Simulation summary

Mg4ZnO5 (Immm), at 8 GPa by r2SCAN → average κ$_{L}$ at 300 K 29.27 W m-1 K-1, isotopically pure lattice thermal conductivity κ$_{pure}$ at 300 K, averaged over x, y and z 30.95 W m-1 K-1
rock-salt MgS (Fm-3m) by PBEsol → average κ$_{L}$ at 300 K 18.22 W m-1 K-1, isotopically pure lattice thermal conductivity κ$_{pure}$ at 300 K, averaged over x, y and z 19.18 W m-1 K-1
tetragonal Ga$_{2}$AlN$_{3}$ (#119), uniaxial [110] strain of -1.6% by PET-OMAD-S (machine-learned potential) → average κ$_{L}$ at 300 K 104.7 W m-1 K-1, basal-plane (⊥ c) lattice thermal conductivity at T = 300 K 116.7 W m-1 K-1, isotopically pure lattice thermal conductivity κ$_{pure}$ at 300 K, averaged over x, y and z 113.5 W m-1 K-1
trigonal SrSn$_{2}$Se$_{3}$ (#164) by PBEsol → average κ$_{L}$ at 300 K 1.478 W m-1 K-1, basal-plane (⊥ c) lattice thermal conductivity at T = 300 K 1.484 W m-1 K-1, c-axis component of the lattice thermal conductivity tensor at 300 K 1.467 W m-1 K-1, isotopically pure lattice thermal conductivity κ$_{pure}$ at 300 K, averaged over x, y and z 1.486 W m-1 K-1, lowest zone-centre optic mode frequency (negative when imaginary) 45.08 1/cm
orthorhombic Cu$_{2}$SnS$_{3}$ (dicopper tin trisulfide) (#44) by PET-MAD-S 1.6 (machine-learned potential) → average κ$_{L}$ at 300 K 5.324 W m-1 K-1, isotopically pure lattice thermal conductivity κ$_{pure}$ at 300 K, averaged over x, y and z 5.362 W m-1 K-1 [expt.: Cu2SnS3 (phase not stated): thermal conductivity = 2.8 W/(m K) (polycrystal, 298 K)]
orthorhombic HfGeSi$_{2}$O$_{8}$ (#71) by PET-OMat-S (machine-learned potential) → average κ$_{L}$ at 300 K 6.863 W m-1 K-1, isotopically pure lattice thermal conductivity κ$_{pure}$ at 300 K, averaged over x, y and z 6.918 W m-1 K-1
scheelite-type SrMoO4 (I41/a) by PET-MAD-S 1.6 (machine-learned potential) → average κ$_{L}$ at 300 K 3.630 W m-1 K-1, basal-plane (⊥ c) lattice thermal conductivity at T = 300 K 3.917 W m-1 K-1, c-axis component of the lattice thermal conductivity tensor at 300 K 3.055 W m-1 K-1, isotopically pure lattice thermal conductivity κ$_{pure}$ at 300 K, averaged over x, y and z 3.688 W m-1 K-1 [expt.: thermal conductivity = 4.16 W/(m K) (along c, 295 K, quoted from Flournoy and Brixner 1965), thermal conductivity = 4.2 W/(m K) (in the basal plane, 300 K), thermal conductivity = 4.2 W/(m K) (tetragonal, single crystal, along c, 300 K)]
2H-CuGaO2 (P63/mmc) by PBEsol → average κ$_{L}$ at 300 K 28.34 W m-1 K-1, basal-plane (⊥ c) lattice thermal conductivity at T = 300 K 21.74 W m-1 K-1, c-axis component of the lattice thermal conductivity tensor at 300 K 41.53 W m-1 K-1, isotopically pure lattice thermal conductivity κ$_{pure}$ at 300 K, averaged over x, y and z 28.87 W m-1 K-1
zinc blende gallium antimonide (#216), +1% equibiaxial strain in (001) by r2SCAN → average κ$_{L}$ at 300 K 35.65 W m-1 K-1, basal-plane (⊥ c) lattice thermal conductivity at T = 300 K 35.67 W m-1 K-1, c-axis component of the lattice thermal conductivity tensor at 300 K 35.60 W m-1 K-1, isotopically pure lattice thermal conductivity κ$_{pure}$ at 300 K, averaged over x, y and z 36.52 W m-1 K-1 [expt.: unstrained GaSb (F-43m): thermal conductivity = 32 W/(m K), thermal conductivity = 40 W/(m K) (300 K); unstrained GaSb (zincblende, F-43m): thermal conductivity = 33 W/(m K) (298 K)]
trigonal CaMg$_{2}$Sb$_{2}$ (#164), +2% equibiaxial strain in (0001) by PET-OMat-S (machine-learned potential) → average κ$_{L}$ at 300 K 3.534 W m-1 K-1, basal-plane (⊥ c) lattice thermal conductivity at T = 300 K 3.640 W m-1 K-1, c-axis component of the lattice thermal conductivity tensor at 300 K 3.322 W m-1 K-1, isotopically pure lattice thermal conductivity κ$_{pure}$ at 300 K, averaged over x, y and z 3.566 W m-1 K-1 [expt.: unstrained CaMg2Sb2 (P-3m1): thermal conductivity = 4.55 W/(m K) (polycrystal, 295 K, laser flash)]
CaMg2Bi2 (P-3m1) by PET-OMAD-S (machine-learned potential) → average κ$_{L}$ at 300 K 3.598 W m-1 K-1, basal-plane (⊥ c) lattice thermal conductivity at T = 300 K 3.579 W m-1 K-1, c-axis component of the lattice thermal conductivity tensor at 300 K 3.635 W m-1 K-1, isotopically pure lattice thermal conductivity κ$_{pure}$ at 300 K, averaged over x, y and z 3.612 W m-1 K-1 [expt.: thermal conductivity = 2.91 W/(m K) (polycrystal, 295 K, less the electrons' part, measured total less Wiedemann-Franz electronic part)]
trigonal ordered AlAs$_{0.25}$Sb$_{0.75}$ (#156), uniaxial [0001] strain of +1.5% by PET-OMat-S (machine-learned potential) → average κ$_{L}$ at 300 K 23.70 W m-1 K-1, basal-plane (⊥ c) lattice thermal conductivity at T = 300 K 25.86 W m-1 K-1, c-axis component of the lattice thermal conductivity tensor at 300 K 19.38 W m-1 K-1, isotopically pure lattice thermal conductivity κ$_{pure}$ at 300 K, averaged over x, y and z 24.11 W m-1 K-1
hexagonal Mg$_{5}$ZnO$_{6}$ (#187), at p = 4 GPa by PET-OMat-S (machine-learned potential) → average κ$_{L}$ at 300 K 30.11 W m-1 K-1, basal-plane (⊥ c) lattice thermal conductivity at T = 300 K 27.98 W m-1 K-1, c-axis component of the lattice thermal conductivity tensor at 300 K 34.38 W m-1 K-1, isotopically pure lattice thermal conductivity κ$_{pure}$ at 300 K, averaged over x, y and z 31.46 W m-1 K-1
LiO (Pnma) by r2SCAN → average κ$_{L}$ at 300 K 7.504 W m-1 K-1, isotopically pure lattice thermal conductivity κ$_{pure}$ at 300 K, averaged over x, y and z 7.536 W m-1 K-1
β-silicon nitride, at p = 9 GPa by PET-MAD-S 1.6 (machine-learned potential) → average κ$_{L}$ at 300 K 151.0 W m-1 K-1, basal-plane (⊥ c) lattice thermal conductivity at T = 300 K 95.73 W m-1 K-1, c-axis component of the lattice thermal conductivity tensor at 300 K 261.4 W m-1 K-1, isotopically pure lattice thermal conductivity κ$_{pure}$ at 300 K, averaged over x, y and z 157.8 W m-1 K-1 [expt.: Si3N4 (P63/m) at ambient pressure: thermal conductivity = 30 W/(m K) (ceramic, hot-pressed, average of commercial grades), thermal conductivity = 69 W/(m K) (in the basal plane, 300 K); Si3N4 (β, P63/m) at ambient pressure: thermal conductivity = 180 W/(m K) (along c, individual grain in sintered ceramic, thermoreflectance microscopy)]
rhombohedral BaTiO3 (R3m) by r2SCAN → average κ$_{L}$ at 300 K 6.916 W m-1 K-1, basal-plane (⊥ c) lattice thermal conductivity at T = 300 K 7.135 W m-1 K-1, c-axis component of the lattice thermal conductivity tensor at 300 K 6.479 W m-1 K-1, isotopically pure lattice thermal conductivity κ$_{pure}$ at 300 K, averaged over x, y and z 6.946 W m-1 K-1 [expt.: BaTiO3 (P4mm): thermal conductivity = 6 W/(m K) (300 K), thermal conductivity = 5.5 W/(m K) (in the basal plane, 300 K, steady state), thermal conductivity = 2.6 W/(m K) (single crystal, along c, 295 K, frequency-domain thermoreflectance)]
zinc blende ZnTe, +0.75% equibiaxial strain in (111) by PET-OMAD-S (machine-learned potential) → average κ$_{L}$ at 300 K 21.89 W m-1 K-1, basal-plane (⊥ c) lattice thermal conductivity at T = 300 K 20.99 W m-1 K-1, c-axis component of the lattice thermal conductivity tensor at 300 K 23.69 W m-1 K-1, isotopically pure lattice thermal conductivity κ$_{pure}$ at 300 K, averaged over x, y and z 22.76 W m-1 K-1 [expt.: unstrained ZnTe (F-43m): thermal conductivity = 18 W/(m K) (300 K); unstrained ZnTe (cubic, F-43m): thermal conductivity = 0.18 W/(cm K), or 18 W/(m K) (300 K)]
orthorhombic Cu$_{2}$SiTe$_{3}$ (#36) by PET-OMAD-S (machine-learned potential) (remark: doubtful) → average κ$_{L}$ at 300 K 5.093 W m-1 K-1, isotopically pure lattice thermal conductivity κ$_{pure}$ at 300 K, averaged over x, y and z 5.203 W m-1 K-1
YAgTe2 (P2/m) by PET-OMat-S+D3(BJ) (machine-learned potential) (remark: doubtful) → average κ$_{L}$ at 300 K 0.799 W m-1 K-1, isotopically pure lattice thermal conductivity κ$_{pure}$ at 300 K, averaged over x, y and z 0.800 W m-1 K-1
orthorhombic ordered Mg$_{0.75}$Zn$_{0.25}$O (#47), -2.4% equibiaxial strain in (001) by r2SCAN → average κ$_{L}$ at 300 K 26.55 W m-1 K-1, isotopically pure lattice thermal conductivity κ$_{pure}$ at 300 K, averaged over x, y and z 27.85 W m-1 K-1
delafossite copper scandium oxide (#166) by r2SCAN → average κ$_{L}$ at 300 K 25.57 W m-1 K-1, basal-plane (⊥ c) lattice thermal conductivity at T = 300 K 21.61 W m-1 K-1, c-axis component of the lattice thermal conductivity tensor at 300 K 33.49 W m-1 K-1, isotopically pure lattice thermal conductivity κ$_{pure}$ at 300 K, averaged over x, y and z 26.23 W m-1 K-1
tetragonal ScGe$_{2}$TaO$_{8}$ (#82) by PBEsol (remark: doubtful: two programs disagree under PBEsol) → average κ$_{L}$ at 300 K 6.818 W m-1 K-1, basal-plane (⊥ c) lattice thermal conductivity at T = 300 K 7.618 W m-1 K-1, c-axis component of the lattice thermal conductivity tensor at 300 K 5.218 W m-1 K-1, isotopically pure lattice thermal conductivity κ$_{pure}$ at 300 K, averaged over x, y and z 6.857 W m-1 K-1
Na4HgP2 (R-3m) by PET-OMAD-S (machine-learned potential) → average κ$_{L}$ at 300 K 1.619 W m-1 K-1, basal-plane (⊥ c) lattice thermal conductivity at T = 300 K 1.724 W m-1 K-1, c-axis component of the lattice thermal conductivity tensor at 300 K 1.409 W m-1 K-1, isotopically pure lattice thermal conductivity κ$_{pure}$ at 300 K, averaged over x, y and z 1.621 W m-1 K-1
3R-tungsten disulfide (#160) by PET-OMAD-S+D3(BJ) (machine-learned potential) → average κ$_{L}$ at 300 K 124.2 W m-1 K-1, basal-plane (⊥ c) lattice thermal conductivity at T = 300 K 183.2 W m-1 K-1, c-axis component of the lattice thermal conductivity tensor at 300 K 6.329 W m-1 K-1, isotopically pure lattice thermal conductivity κ$_{pure}$ at 300 K, averaged over x, y and z 165.0 W m-1 K-1 [expt.: WS2 (P63/mmc): thermal conductivity = 53 W/(m K) (bilayer), thermal conductivity = 124 W/(m K) (in the basal plane, 295 K), thermal conductivity = 2.9 W/(m K) (along c, 295 K, frequency-domain thermoreflectance)]